{"compound": "TaTlK2Se4", "space_group": "I-42m", "method": "HSE06", "theoretical band gap [eV]": 2.96}
{"compound": "CaSb2 (calcium diantimonide)", "space_group": "P2_1/m", "measured": "band gap = 0 eV (a metal, no gap)", "method": "HSE06", "theoretical band gap [eV]": 0.00}